DFT results

Compound & Symmetry & Functional & Remark & Result & experiment \\
\hline
orthorhombic Cu$_7$Ag & Fmmm & r2SCAN meta-GGA & - & real relative permittivity (n² − k²) at 633 nm -10; imaginary dielectric function ε$_2$(633 nm) 7.7 & - \\
monoclinic C$_2$HAgN$_4$O$_2$ & P2$_1$/c & r²SCAN+rVV10 & - & volume 10.9 A^3/atom & volume 11.75 Å³/atom (296 K, diffraction) \\
orthorhombic CaMg$_2$Ag & Cmcm & r2SCAN meta-GGA & - & average Bader charge of Ca 1.32 e; average Bader charge of Mg 0.82 e; average Bader charge of Ag -2.96 e & - \\
tetragonal Ru$_2$CrGe & P4/mmm & r2SCAN meta-GGA & - & ħω_p (intraband, unscreened) 2.26 eV; minimum unscreened plasma energy over polarizations 1.78 eV; energy of the lowest-lying plasmon 19.64 eV; solar absorptance of an opaque sample 44 %; T$_{vis}$ of a 10 nm film 17 %; spectral extent of optical hyperbolicity 0.00 eV & - \\
hexagonal Mg$_2$AuAl & P6$_3$/mmc & r2SCAN meta-GGA & - & reflectance (λ = 450 nm) 60 %; reflectance (λ = 550 nm) 61 %; reflectance (λ = 633 nm) 59 %; reflectance (λ = 650 nm) 59 % & - \\
V3O5F & Pm & r²SCAN+U shifted to the HSE06 gap & - & zero-frequency electronic refractive index 3.12; clamped-ion dielectric permittivity ε(∞) 9.73; real part of the complex refractive index at 589 nm 2.55; birefringence Δn at long wavelengths 0.566; 589 nm birefringence 1.559; threshold energy for direct absorption of 1 per micrometer 1.10 eV & - \\
cubic TaCoIrZn & F$\bar{4}$3m & r2SCAN meta-GGA & - & E$_{form}$ -0.45 eV per atom & - \\
Ti3Co4Sn & P4/mmm & r2SCAN meta-GGA & - & interband part of Im ε(ω) at a photon energy of 3 eV 24; interband part of Im ε(ω) at a photon energy of 5 eV 9.7 & - \\
NiTiVS4 & Cm & r2SCAN meta-GGA & - & theoretical E$_g$ (direct) 0.33 eV & - \\
monoclinic BaLa$_2$F$_8$ & C2/m & r²SCAN with spin–orbit coupling & - & spin-orbit-induced spin splitting in the valence band 0.00 meV; spin-splitting coefficient α$_{VB}$ 0.00 eV Å; conduction-band spin splitting 0.00 meV; spin-splitting strength α in the conduction band 0.00 eV Å & - \\
Y2Zr2O5Se2 & I4/mmm & r2SCAN meta-GGA & - & E$_{form}$ -3.27 eV per atom & - \\
Cs2Na2TiTe4 & C222 & r²SCAN+rVV10 & - & E$_{form}$ -1.12 eV per atom & - \\
tetragonal K$_3$IrF$_8$ & I4/mmm & r2SCAN meta-GGA & - & energy above the ground-state hull 31 meV atom⁻¹; cohesive energy 3.76 eV per atom; ρ$_{calc}$ 4.07 g/cc; formation energy with SOC -2.388 eV per atom & - \\
monoclinic KNpV$_2$O$_8$ & C2/m & r2SCAN meta-GGA & - & net magnetization 0.17 μ_B/atom & - \\
rhombohedral Au$_3$InSn$_3$ & R$\bar{3}$ & r2SCAN meta-GGA & - & theoretical E$_g$^SOC 0.00 eV & - \\
WNi4Pt4 & I4/mmm & r2SCAN meta-GGA & - & modulus of elasticity in shear 92.3 GPa; E 246 GPa; lateral contraction ratio ν 0.33; ρ$_{calc}$ 16.5 g/cc; incompressibility K 247 GPa; universal anisotropic index 0.44 & - \\
Sr2Rh2As2N & C2/m & r2SCAN meta-GGA & - & E$_{form}$ -0.81 eV per atom & - \\
C20H12Cd3N2O12 & P-1 & r²SCAN+rVV10 & - & E$_{form}$ -0.56 eV per atom & - \\
rhombohedral Zr$_3$Fe$_5$Co$_3$Al & R3m & r2SCAN meta-GGA & - & mean Zr Bader volume 13.9 Å^3; mean Fe Bader volume 14.2 Å^3; mean Co Bader volume 14.4 Å^3; mean Al Bader volume 12.5 Å^3 & - \\
orthorhombic Ba$_6$Au$_2$Zn & Fmmm & r²SCAN+rVV10 & - & real relative permittivity (n² − k²) at 633 nm -5.2; imaginary dielectric function ε$_2$(633 nm) 8.1 & - \\
rhombohedral Pd$_3$Se$_4$ & R$\bar{3}$m & r²SCAN+rVV10 & - & modulus of elasticity in shear 26.2 GPa; E 69.6 GPa; lateral contraction ratio ν 0.33; ρ$_{calc}$ 7.74 g/cc; incompressibility K 62.1 GPa; universal anisotropic index 1.1 & - \\
La4GeBiN & Cmcm & r²SCAN+rVV10 & - & zz component of the Ge electric-field-gradient tensor in its principal axis system -3.57 ×10²¹ V/m²; electric field gradient asymmetry η at the germanium nucleus 0.81; absolute value of the nuclear quadrupole coupling constant of germanium 16.9 MHz; position of the highest-frequency peak in the germanium NQR spectrum 2.66 MHz; zz component of the Bi electric-field-gradient tensor in its principal axis system 10.8 ×10²¹ V/m²; electric field gradient asymmetry η at the bismuth nucleus 0.07 & - \\
HfPd2Pt & Cmcm & r2SCAN meta-GGA & - & volume-normalized absorption cross section of a small nanosphere in water (400–700 nm) 8.8 μm²/μm³; volume-normalized absorption cross section of a small nanosphere in water (700–1350 nm) 3.3 μm²/μm³ & - \\
monoclinic Ni$_2$CoSe$_6$ & C2/m & r²SCAN+rVV10 & elastically unstable & elastic stiffness C11 55.4 GPa; elastic stiffness C12 39.2 GPa; elastic stiffness C13 34.4 GPa; elastic stiffness C22 145 GPa; elastic stiffness C23 61.6 GPa; elastic stiffness C33 126 GPa & - \\
tetragonal Ti$_2$IrPd & P4/mmm & r2SCAN meta-GGA & - & ħω_p (intraband, unscreened) 4.28 eV; minimum unscreened plasma energy over polarizations 2.40 eV; energy of the lowest-lying plasmon 11.78 eV; −Re(ε)/Im(ε) at a wavelength of 633 nm 0.05; solar absorptance of an opaque sample 41 %; T$_{vis}$ of a 10 nm film 23 % & - \\
cubic ZrFe & Pm$\bar{3}$m & r2SCAN meta-GGA & - & volume-normalized absorption cross section of a small nanosphere in water (400–700 nm) 11 μm²/μm³; volume-normalized absorption cross section of a small nanosphere in water (700–1350 nm) 4.0 μm²/μm³ & - \\
orthorhombic CrFe$_{14}$Si & Cmmm & r2SCAN meta-GGA & - & mean Cr Bader volume 10.8 Å^3; mean Fe Bader volume 11.6 Å^3; mean Si Bader volume 13.9 Å^3 & - \\
triclinic P$_2$N$_7$H$_{12}$Br & P$\bar{1}$ & HSE06 hybrid DFT & - & theoretical E$_g$ (direct) 6.00 eV; theoretical E$_g$^SOC 5.98 eV & - \\
tetragonal VNiIrGa & I$\bar{4}$m2 & r2SCAN meta-GGA & - & saturation magnetisation μ_0M_s 0.22 T; spin polarization P at the Fermi energy 63 % & - \\
tetragonal MnAu$_4$Zn$_3$ & P4/mmm & r2SCAN meta-GGA & - & density of states at the Fermi energy including spin-orbit interaction 0.29 per eV per atom & - \\
cubic K$_2$UPuO$_6$ & Fm$\bar{3}$m & r²SCAN+U & - & magnetic moment on the uranium atom 0.04 μ_B; magnetic moment on the plutonium atom 3.54 μ_B & - \\
rhombohedral PbCdF$_6$ & R$\bar{3}$ & r2SCAN meta-GGA & - & elastic stiffness C15 -4.2 GPa & - \\